Simulation summary

La3YSc4Sb4 (I4mm, No. 107); GGA-PBEsol; DOS near EF (about ±0.4 eV) 1.168 states/eV per atom
AuSe (C2/m, No. 12); DFT-LDA (remark: doubtful: it relaxed to a cell whose proportions differ from the given one's by over 8%); DOS near EF (about ±0.4 eV) 0.232 states/eV per atom
HfTa2O4 (I41/amd); TASK (remark: doubtful); DOS near EF (about ±0.4 eV) 0.272 states/eV per atom
NiAl2 (Fm-3m, No. 225); MS1 (remark: doubtful); DOS near EF (about ±0.4 eV) 0.372 states/eV per atom
MoAl5 (R-3c, No. 167); AM05; DOS near EF (about ±0.4 eV) 0.273 states/eV per atom
1T-HfTe2; vdW-DF-cx; DOS near EF (about ±0.4 eV) 0.293 states/eV per atom
HfRuFeGe (F-43m, No. 216); GGA-PBEsol; DOS near EF (about ±0.4 eV) 0.299 states/eV per atom; highest Gamma-point phonon wavenumber of the calculated cell 249.0 cm⁻¹
Hf4RhAu (P4/mmm, No. 123); HSE; DOS near EF (about ±0.4 eV) 0.443 states/eV per atom
Hf3P4 (I-43d); DFT-LDA; DOS near EF (about ±0.4 eV) 0.205 states/eV per atom
LaAuZn2In (F222, No. 22); SG4; DOS near EF (about ±0.4 eV) 0.628 states/eV per atom
Gd4Pd3PtBi4 (P-43m, No. 215); GGA-PBEsol; DOS near EF (about ±0.4 eV) 0.645 states/eV per atom; spin polarization ratio near the Fermi energy -87.88 %; maximum local spin moment 6.981 μB
Zr3ZnIn2 (P4/mmm, No. 123); r2SCAN+SOC; DOS near EF (about ±0.4 eV) 0.680 states/eV per atom
WO2 (Fm-3m, No. 225); PBEsol+SOC; DOS near EF (about ±0.4 eV) 1.197 states/eV per atom
HfZr5Rh4Cu2 (I4mm, No. 107), +4.5% (110) biaxial strain; r2SCAN-L; DOS near EF (about ±0.4 eV) 0.903 states/eV per atom
Ti3TaC2 (R-3m); AM05; DOS near EF (about ±0.4 eV) 0.652 states/eV per atom
Ni2In3Sn (Fmm2, No. 42); r²SCAN; DOS near EF (about ±0.4 eV) 0.470 states/eV per atom; highest Gamma-point phonon wavenumber of the calculated cell 196.2 cm⁻¹
Pt8Pd3Au (C2/m, No. 12); r²SCAN; DOS near EF (about ±0.4 eV) 1.390 states/eV per atom; shear modulus (VRH average) 54.92 GPa; Hill Young's modulus EH 153.0 GPa; highest Gamma-point phonon wavenumber of the calculated cell 208.9 cm⁻¹; ΔH_mix relative to Pt2Pd (I4/mmm) and Pt2Au (I4/mmm) -2.088 meV atom⁻¹; ν (Hill average) 0.393
Co2ZnSn (I4/mmm, No. 139); r²SCAN; DOS near EF (about ±0.4 eV) 0.641 states/eV per atom; spin polarization ratio near the Fermi energy -18.82 %; maximum local spin moment 0.752 μB
TaNb2Au6Ga3 (Cmmm, No. 65); r2SCAN+SOC; DOS near EF (about ±0.4 eV) 0.480 states/eV per atom; ΔH_mix relative to NbAu2Ga (P4/mmm) and TaAu2Ga (P4/mmm) -0.574 meV atom⁻¹
FePd3 (R-3m, No. 166); HSE; DOS near EF (about ±0.4 eV) 0.373 states/eV per atom; spin polarization ratio near the Fermi energy -36.61 %; maximum local spin moment 3.846 μB; vs experiment: FePd3 (Cu3Au type, Pm-3m): ordered moment = 3.1 μB (for Fe, atomically ordered, neutron diffraction)
Ba2Y2Li3Ag (I4mm, No. 107); GGA-PBEsol; DOS near EF (about ±0.4 eV) 1.079 states/eV per atom; shear modulus (VRH average) 12.11 GPa; Hill Young's modulus EH 30.86 GPa; highest Gamma-point phonon wavenumber of the calculated cell 291.1 cm⁻¹; ΔH_mix relative to BaYAg2 (P4/mmm) and BaYLi2 (P4/mmm) -15.15 meV atom⁻¹; ν (Hill average) 0.274
TiAlB4 (P6/mmm, No. 191), superlattice, 1/1 stacking; r²SCAN; DOS near EF (about ±0.4 eV) 0.228 states/eV per atom; Drude plasma energy ħω_p averaged over directions 5.324 eV; intraband plasma frequency ωp (E ∥ ab) 5.120 eV; c-axis Drude plasma frequency 5.709 eV; direction-averaged ρλ 10.95 10⁻¹⁶ Ω m²; ab-plane ρ × λ 11.91 10⁻¹⁶ Ω m²
B2 TiCo (Pm-3m, No. 221); r2SCAN+SOC; DOS near EF (about ±0.4 eV) 0.644 states/eV per atom; maximum local spin moment 1.380 μB; maximum absolute m_orb over all atomic sites 0.039 μB
Fe2AlB2 MAB phase; WC; DOS near EF (about ±0.4 eV) 0.446 states/eV per atom; spin polarization ratio near the Fermi energy -9.01 %; maximum local spin moment 1.345 μB; vs experiment: ordered moment = 1.4 μB (orthorhombic AlFe2B2 type, for Fe, neutron powder diffraction)
AuNa2Ag (I-4m2, No. 119); GGA-PBEsol; DOS near EF (about ±0.4 eV) 0.279 states/eV per atom; highest Gamma-point phonon wavenumber of the calculated cell 213.8 cm⁻¹
Sn4Se5S (P2/m, No. 10); HSE12s; DOS near EF (about ±0.4 eV) 0.318 states/eV per atom
Nb4CuAl (I422, No. 97); HSE; DOS near EF (about ±0.4 eV) 0.664 states/eV per atom; highest Gamma-point phonon wavenumber of the calculated cell 406.7 cm⁻¹
BaO4 (C2/c, No. 15); GGA-PBEsol; DOS near EF (about ±0.4 eV) 1.069 states/eV per atom; shear modulus (VRH average) 14.34 GPa; Hill Young's modulus EH 39.56 GPa; ν (Hill average) 0.380; speed of sound (longitudinal, polycrystalline) 3.894 km s⁻¹; vt (polycrystal) 1.715 km s⁻¹
Mg5NbO6 (C2/m, No. 12); MS-PBEl (remark: doubtful: a missing or small moment may come from starting with too little spin, or none); DOS near EF (about ±0.4 eV) 0.575 states/eV per atom
Mo3SnS7Te (P3m1, No. 156), +0.5% strain applied along the [1-100] axis; OFR2; DOS near EF (about ±0.4 eV) 0.090 states/eV per atom
Sc4Mo4Sn3Ge (I4mm, No. 107); HSE12s+SOC; DOS near EF (about ±0.4 eV) 0.600 states/eV per atom
Zr2SiGe (Pmn21, No. 31); GGA-PBEsol; DOS near EF (about ±0.4 eV) 0.303 states/eV per atom; highest Gamma-point phonon wavenumber of the calculated cell 353.0 cm⁻¹; ΔH_mix relative to ZrSi (Pnma) and ZrGe (Pnma) 8.527 meV atom⁻¹